URu3B2 (P6/mmm): theory against experiment

Lattice constant c
- calculated, DFT (PBEsol): 2.94 Å
- lab: 2.96 Å (hexagonal CeCo3B2 type, subcell)

Debye temperature
- calculated, r2SCAN meta-GGA: 486 K
- lab: 249 K (calorimetric, T^3 term of low-temperature specific heat)

Lattice constant a
- calculated, DFT (PBEsol): 5.445 Å
- lab: 5.476 Å (diffraction)

Volume
- calculated, r2SCAN meta-GGA: 12.89 Å³/atom
- calculated, PET-OMat-S (machine-learned potential): 12.96 Å³/atom
- calculated, DFT (PBEsol): 12.58 Å³/atom
- calculated, MS-B86bl: 12.7 Å³/atom
- calculated, DFT (PBE): 12.97 Å³/atom
- lab: 12.81 Å³/atom (diffraction)